- Ir₂Si (100) (Pnma), 13.1 Å film: TM (remark: doubtful: it includes the strain energy of another functional's geometry) surface energy 3.00 J/m2
- antimony sesquioxide (P2₁/c): r²SCAN hole mass (harmonic mean over directions) 1.092 m_e
- gallium orthotantalate (Pnc2), neutral O vacancy (next to 2 Ga and 1 Ta), 24-atom cell: GAM computed widest gap near the Fermi level 1.911 eV, computed gap between filled and empty levels 1.911 eV [experimental value: undoped GaTaO4 (P2/c): band gap 4.61 eV (powder, diffuse reflectance)]
- Sb₆S₄Te₅ (C2/m), nanosheet, 2 layers: r²SCAN+D3(BJ) cleavage energy 0.31 J/m2
- Y₄C₅ (Pbam): r²SCAN density of states within about 0.4 eV of the Fermi level 0.347 states/eV per atom
- Sr₂SO₅ (C2): r²SCAN hole mass (harmonic mean over directions) 1.662 m_e, shear modulus (Hill average) 15.77 GPa, Young's modulus (Hill average) 43.57 GPa, Poisson's ratio (Hill average) 0.382, longitudinal speed of sound in a polycrystal 4.628 km/s, transverse speed of sound in a polycrystal 2.024 km/s
- Mg₅CuZn₄ (P4/mmm), neutral Zn vacancy (8-fold site), 40-atom cell: r²SCAN mean outward shift of the defect site's first shell of neighbours -0.083 Å, largest shift of a host atom 0.129 Å
- MoAlN2 (P3m1), (11-20) surface, 7.5 Å film: r²SCAN work function 3.61 eV
- CdHg₂SeTe₂ (100) (Cmc2₁), 6.7 Å film: HSE06 ionization potential 6.00 eV
- MgIrGe (101̄0) (P6̄2m), 17.1 Å film: r²SCAN surface energy 1.73 J/m2
- SrAgAl₂Si (100) (Imm2), 8.4 Å film: HSE06 computed band gap 0.00 eV
- Yb₅Cu₂Cd (Fmmm), Hf dopant on an Yb site (3-fold site), 1 in 20: AM05 (remark: doubtful: it includes the strain energy of another functional's geometry) substitution energy 1.51 eV
- Ti₂SiAsTe₂, neutral Te vacancy in a sheet, 24-atom cell: BEEF-vdW (remark: doubtful) work function 4.74 eV
- VIr₂ (I4₁/amd): GGA-PBEsol lowest optical phonon at the zone centre (negative if imaginary) 63.75 cm⁻¹
- Sc4Rh5In (P4/mmm), (101) surface, 12.6 Å film: HISS computed band gap 0.00 eV
- Cu₂ZnPbS₄ (Pmn2₁): SOGGA (remark: doubtful: it includes the strain energy of another functional's geometry) formation energy -0.33 eV/atom